First-principles data

[PET-MAD-S 1.6 (machine-learned potential)] orthorhombic Cd₂ZnSeS₂ in No. 36: ω_max(Γ) of the simulation cell = 307.8 cm-1
[r²SCAN] monoclinic Lu₂CuAl₃ in No. 8: volume per atom = 19.0 Å³/atom
[GAM] orthorhombic Au₂GeSe₂Te in No. 44: density of states N(E) averaged over approximately E_F ± 0.2 eV = 0.191 states/eV per atom
[DD-RSH-CAM+SOC] monoclinic Ba₂Cu₃AgO₄ in No. 12: calculated bandgap = 3.66 eV
[GGA-PBEsol] tetragonal MnFeZn₄ in No. 123, uniaxially strained by -0.8% along [100]: calculated bandgap = 0.00 eV
[r²SCAN] rhombohedral Y₂Sc₂AlN₅ in No. 166: hole effective mass (harmonic mean over directions) = 0.415 m_e
[HSE06] monoclinic HgPb₂I₄ in No. 12 (remark: doubtful: it includes the strain energy of another functional's geometry): formation energy = -0.67 eV atom⁻¹
[GGA-PBEsol] monoclinic Sc₂SnSiO₇ in No. 8: static dielectric constant ε_0 = 11.7
[HISS] Ta2NbGe6 in C222: density of states N(E) averaged over approximately E_F ± 0.2 eV = 0.312 states/eV per atom
[GGA-PBEsol] Be3MgS3Se in P3m1: hole effective mass (harmonic mean over directions) = 0.569 m_e, Voigt–Reuss–Hill shear modulus = 37.36 GPa, Hill-averaged Young's modulus = 96.74 GPa, C11 = 135.3 GPa, C12 = 49.29 GPa
[LDA] monoclinic Ag₂AuGaF₆ in No. 12 (remark: doubtful: it includes the strain energy of another functional's geometry): formation energy = -1.64 eV atom⁻¹
[GGA-PBEsol] hexagonal ScAgO₂ in No. 194, under 16 GPa: volume per atom = 12.3 Å³/atom
[HSE06] tetragonal CaMnSn in No. 129 (remark: not the ground state; without LO-TO splitting): highest-frequency Γ mode without LO–TO splitting = 199 cm-1
[r²SCAN] orthorhombic Ti₂GaGe₃ in No. 38: volume per atom = 15.9 Å³/atom
[MACE-MPA-0+D3(BJ) (machine-learned potential)] rhombohedral BaLa₂TiO₆ in No. 146: bulk modulus = 101 GPa
[HSE06] In4Al2PSb5 in P3m1, -3% biaxial strain in the (0001) plane: E(ε) − E(0) = 19.94 meV/atom, average in-plane stress (tensile positive) = -3.524 GPa
[GGA-PBEsol] rhombohedral Al₂PSb in No. 160, uniaxially strained by +1.5% along [0001]: volume per atom = 24.8 Å³/atom
[HLE17] orthorhombic Rb₂Au₂HfS₄ in No. 21, at the lattice parameters of Rb₂Ag₂HfS₄: calculated minimum direct band gap = 2.334 eV
[r²SCAN] rhombohedral Ta₂V₃Co in No. 166: formation energy = -0.16 eV atom⁻¹
[r²SCAN] YAlO3 in Pnma, +1.2% uniaxial strain along [100]: unit-cell edge length a = 5.390 Å, b-axis lattice constant = 7.352 Å, unit-cell parameter c = 5.166 Å, D_calc = 5.317 g/cm^3, ⟨d_NN⟩ = 1.973 Å, smallest first-neighbour distance of yttrium = 2.255 Å [expt.: YAlO3 (Pnma): a = 5.32 Å (powder XRD, on the paper's own axes); unstrained YAlO3 (perovskite, Pnma): density = 5.37 g/cm³ (single crystal)]
[r2SCAN+D3(BJ)] hexagonal platinum disulphide in No. 186, +1.6% biaxial strain parallel to (0001): unit-cell edge length a = 3.594 Å, unit-cell parameter c = 10.40 Å, D_calc = 7.404 g/cm^3, ⟨d_NN⟩ = 2.398 Å, smallest first-neighbour distance of sulfur = 2.397 Å, maximum first-shell bond length around sulfur = 2.399 Å [expt.: unstrained PtS2 (P-3m1): density = 7.85 g/cm³ (300 K)]
[GGA-PBEsol] TiAuIn in P63/mmc: bulk modulus = 130 GPa
[r²SCAN] tetragonal Rb₂In₂PbSn in No. 99, +5.4% [001]/[110] shear strain: ⟨d_NN⟩ = 3.262 Å, smallest first-neighbour distance of rubidium = 3.684 Å, maximum first-shell bond length around rubidium = 4.110 Å
[r2SCAN+D3(BJ)-ATM] tetragonal Sc₃Ti₃Ru₂Al₄ in No. 139, +4.5% [100]/[001] shear strain: density of states N(E) averaged over approximately E_F ± 0.4 eV = 0.704 states/eV per atom, E(ε) − E(0) = 9.073 meV/atom, shear stress = 3.940 GPa
[GGA-PBEsol] tetragonal Au₂AgCu in No. 123: formation energy = -0.06 eV atom⁻¹
[LDA] tetragonal Cd₂SnGeP₄ in No. 82, +1.2% biaxial strain parallel to (100): volume per atom = 23.1 Å³/atom
[HSE06] tetragonal KRb₃Mg₄Bi₄ in No. 107: formation energy = -0.58 eV atom⁻¹
[HSE06] hexagonal BaNi₂Cu₃ in No. 191: volume per atom = 16.0 Å³/atom
[OFR2] hexagonal zinc telluride in No. 194: density of states N(E) averaged over approximately E_F ± 0.4 eV = 0.335 states/eV per atom
[HSE06] monoclinic Ga₂AsP in No. 8 (remark: doubtful: it includes the strain energy of another functional's geometry): ΔE_mix vs. P63mc GaAs and P63mc GaP = 8.372 meV/atom
[vdW-DF-cx] monoclinic Rb₂BiSbO₄ in No. 5, uniaxially strained by +1.5% along [100] (remark: doubtful: it relaxed to a cell whose proportions differ from the given one's by over 8%): volume per atom = 20.3 Å³/atom
[rev-vdW-DF2] cubic LiZnSn in No. 216: volume per atom = 19.5 Å³/atom